Calculated properties

When Co3N (space group P6_322) ((10-10) in-plane biaxial strain of -1.6%) is calculated with DFT (r2SCAN), the DOS within ~0.2 eV of E_F is 0.917 states/eV per atom, the electron spin polarization in an energy window around E_F is -64.14 % and the largest local magnetic moment (spin contribution) is 1.306 μB. We ran DFT (r2SCAN) on Ba2MgAgAl4 (space group C2/m) and found that its DOS within ~0.2 eV of E_F is 0.592 states/eV per atom. We ran DFT (r2SCAN) on CoPt2Zn (space group P4mm) and found that its DOS within ~0.2 eV of E_F is 0.443 states/eV per atom, its mean carrier speed at the Fermi energy is 5.800 10⁵ m/s, its electron spin polarization in an energy window around E_F is -22.28 %, its largest local magnetic moment (spin contribution) is 1.957 μB and its orbital moment of the most magnetic element is 0.078 μB. When CuAgIrBr6 (space group R3) is calculated with DFT (LDA), the DOS within ~0.2 eV of E_F is 1.024 states/eV per atom. We ran BEEF-vdW on RhNiAgTi3 (space group Amm2) and found that its DOS within ~0.2 eV of E_F is 1.420 states/eV per atom. We ran DFT-PBEsol on Hf4NbCN4 (space group R3m) (keeping the Ti4NbCN4 lattice) and found that its DOS within ~0.2 eV of E_F is 0.248 states/eV per atom. When epsilon-Ti2N (space group P4_2/mnm) (-4.5% axial strain along [001] at fixed cross-section) is calculated with hybrid DFT (HSE06), the DOS within ~0.2 eV of E_F is 0.321 states/eV per atom, the strain energy is 41.98 meV/atom and the σ (uniaxial, tension positive) is -26.06 GPa. We ran r²SCAN+rVV10 on Pb2HfNbO6 (space group P4/mmm) (remark: doubtful) and found that its DOS within ~0.2 eV of E_F is 0.422 states/eV per atom. When CrCo3 (space group P6_3/mmc) is calculated with WC, the DOS within ~0.2 eV of E_F is 1.166 states/eV per atom. When MnGaSbS (space group R3m) is calculated with DFT (LDA) (remark: not the ground state), the DOS within ~0.2 eV of E_F is 0.242 states/eV per atom, the mean carrier speed at the Fermi energy is 2.098 10⁵ m/s, the electron spin polarization in an energy window around E_F is -58.42 % and the largest local magnetic moment (spin contribution) is 4.246 μB. When TaV2C2 (space group P63/mmc) is calculated with DFT-PBEsol, the DOS within ~0.2 eV of E_F is 0.751 states/eV per atom. We ran LAK on CuGe4Se3Te2 (space group I4mm) and found that its DOS within ~0.2 eV of E_F is 0.357 states/eV per atom. When Cs2CrBr6 (space group Fm-3m) (uniaxially strained by +3% along [110]) is calculated with MS-B86bl, the DOS within ~0.2 eV of E_F is 1.588 states/eV per atom, the electron spin polarization in an energy window around E_F is 53.68 % and the largest local magnetic moment (spin contribution) is 2.808 μB. When WAs2 (space group I4/mcm) (keeping the WSb2 lattice) is calculated with rev-vdW-DF2, the DOS within ~0.2 eV of E_F is 0.789 states/eV per atom. When TiPtGe (space group P4/nmm) is calculated with WC, the DOS within ~0.2 eV of E_F is 0.300 states/eV per atom. When Mg5Zr4 (space group I4/mmm) ((110) in-plane biaxial strain of +2%) is calculated with AM05, the DOS within ~0.2 eV of E_F is 0.723 states/eV per atom. We ran DFT (r2SCAN) on Cd3SnTe4 (space group Pm-3m) and found that its DOS within ~0.2 eV of E_F is 0.174 states/eV per atom. When Cr6N (space group P-31m) is calculated with OFR2, the DOS within ~0.2 eV of E_F is 1.137 states/eV per atom. When W2Ru (space group I4/mmm) is calculated with hybrid DFT (HSE06), the DOS within ~0.2 eV of E_F is 0.756 states/eV per atom and the mean carrier speed at the Fermi energy is 5.827 10⁵ m/s. We ran DFT-PBEsol on Ni2CuIn2 (space group P-3m1) (-1.5% biaxial strain in the (0001) plane) and found that its DOS within ~0.2 eV of E_F is 0.580 states/eV per atom, its strain energy is 5.112 meV/atom and its average of the two in-plane principal stresses (tension taken as positive) is -3.375 GPa. When Mg6MnAs2 (space group P-62m) is calculated with HSE12s, the DOS within ~0.2 eV of E_F is 0.224 states/eV per atom, the electron spin polarization in an energy window around E_F is -76.73 % and the largest local magnetic moment (spin contribution) is 4.434 μB. We ran DFT (r2SCAN) on BaIr2Ga5 (space group Immm) and found that its DOS within ~0.2 eV of E_F is 0.397 states/eV per atom, its modulus of rigidity (Hill average) is 34.68 GPa, its VRH Young's modulus is 82.71 GPa, its Poisson's ratio (Voigt–Reuss–Hill average) is 0.192, its polycrystalline longitudinal sound velocity is 3.222 km/s and its S-wave velocity of the polycrystalline material is 1.989 km/s. When SnSi3C2Ge2 (space group Cm) (under 3 GPa pressure) is calculated with WC, the DOS within ~0.2 eV of E_F is 0.236 states/eV per atom. When Co3Mn (space group P-6m2) (on the lattice of Co3Pt) is calculated with BEEF-vdW, the DOS within ~0.2 eV of E_F is 1.122 states/eV per atom, the mean carrier speed at the Fermi energy is 2.281 10⁵ m/s, the electron spin polarization in an energy window around E_F is -64.61 % and the largest local magnetic moment (spin contribution) is 3.302 μB. As measured, unstrained Co0.75Mn0.25 (alloy, Fm-3m) has an ordered moment of 0.6 μB (for Co, average moment).